According to PBEsol+D3(BJ), a rock-salt cesium chloride(001) slab (Fm-3m) (6.9 Å thick layer) has an ionization potential (IP) of 5.73 eV. Measurements on CsCl (Pm-3m) find an ionisation energy of 7.71 eV (photoelectric threshold).
At the PBEsol level, the (11-20) surface of delafossite CuRhO2 (R-3m) (4.6 Å film) shows a surface energy σ of 1.45 J/m².
According to LAK, a Ta-on-Hf substitution (site 1 of 2) in monoclinic Hf3W3C5 (Cm) (with 11.1% tantalum) has a density of states N(E) averaged over approximately EF ± 0.4 eV of 0.341 states/eV per atom.
At the PBE0@PBE level, α-bismuth selenide shows a computed band gap Eg of 1.26 eV. When it is measured, the band gap is 0.27 eV (tetradymite, 298 K).
At the PW91 level, L10 AgAu (P4/mmm) (remark: doubtful: it includes the strain energy of another functional's geometry) shows a mixing energy relative to Au and Ag in the Fm-3m structure of -62.67 meV per atom.
According to PBEsol, a neutral Si monovacancy (next to 4 Ni and 1 Pt) in monoclinic Pt2Ni2GeSi3 (Pm) (relative to the pure elements, supercell of 32 atoms) has an E_f of 1.60 eV.
According to WC, rhombohedral LiAgTaNbO6 (R3) (remark: doubtful) has a harmonic average of the effective mass of holes over crystal directions of 1.884 m_0.
At the PBEsol level, O substituting for C in Nb2CSn MAX phase (P63/mmc) (1 in 8) shows a density of states N(E) averaged over approximately EF ± 0.4 eV of 0.505 states/eV per atom.
At the PBEsol level, a neutral As vacancy (next to 2 B and 2 Ga) in GaAl2B2As5 (Imm2) (50-atom cell) (remark: doubtful: the moment doesn't fit the electron count, so bands are partly filled on this k-mesh) shows a net μ_spin per cell of 0.853 Bohr magnetons and a highest spin magnetic moment among all atomic sites of 0.127 Bohr magnetons.
According to HSEsol, a (110)-oriented slab of gallium bismuthide (roughly 9 Å in thickness, outermost Bi sites occupied by As) has an ionization potential (IP) of 4.85 eV.
According to MS2, tetragonal NaAgSc2Se4 (P4/mmm) (remark: doubtful: it includes the strain energy of another functional's geometry) has a formation enthalpy of -1.25 eV atom⁻¹.
According to revPBE, an isolated sheet of Pt3SeS5 (remark: doubtful) has an ionization potential (IP) of 6.13 eV.
According to r²SCAN, the (001) surface of Si (Ia-3) (13.3 Å film, hydrogen-capped) has a computed Eg^dir of 0.284 eV. As measured, bulk Si (Ia-3) has a band gap of 0.03 eV (far-infrared transmission).
According to PBE, a trigonal BaCd2Sb2(10-11) slab (P-3m1) (11.2 Å thick layer) has a conduction band minimum below the vacuum level of 3.30 eV.
According to PBE, a hexagonal molybdenum mononitride(11-20) slab (P6_3/mmc) (5.7 Å thick layer) has a density of states N(E) averaged over approximately EF ± 0.2 eV of 0.586 states/eV per atom.
According to GW (G0W0@PBEsol), monoclinic ZrSnGeSiO8 (Pm) has a computed band gap Eg of 3.69 eV.
At the PBE level, a (0001)-oriented slab of tellurium (roughly 8 Å in thickness, outermost Te sites occupied by Se) shows a WF of 4.97 eV.
According to r²SCAN, orthorhombic In2AlP2Sb (Imm2) has a cell parameter a of 4.203 Å, a lattice constant b of 4.251 Å and a unit cell dimension c of 17.97 Å.
According to HSE06@PBE, As substituting for N (site 3 of 6) in GaAlN2 (P1) (1 in 12) has a computed maximum gap around the Fermi energy of 2.404 eV and a computed occupied-unoccupied gap of 2.404 eV.
At the PBE0@PBE level, the (010) surface of sinoite (disilicon dinitride oxide) (5.5 Å thick layer) shows a computed Eg^dir of 4.902 eV.
At the PET-MAD-S 1.6 (machine-learned potential) level, cubic HfTa3C4 (P-43m) shows a formation enthalpy of -0.34 eV atom⁻¹.
According to HSE06@PBE, ZnIn2Te4 (I-4) has a computed band gap Eg of 1.55 eV. In experiments on ZnIn2Te4 (I-4), the band gap is 1.4 eV (roughly, a direct gap, at an unstated temperature, by optical absorption).
According to PBE+D3(BJ), a neutral W antisite on the Mo site (site 1 of 2) in monoclinic WMo2VS8 (Cm) (relative to the pure elements, supercell of 24 atoms) has an E_f of 0.14 eV.
At the HSE06 level, a neutral Zr antisite on the Ti site in trigonal ZrTiS4 (P-3m1) (24-atom supercell) shows a computed maximum gap around the Fermi energy of 0.803 eV and a computed occupied-unoccupied gap of 0.803 eV.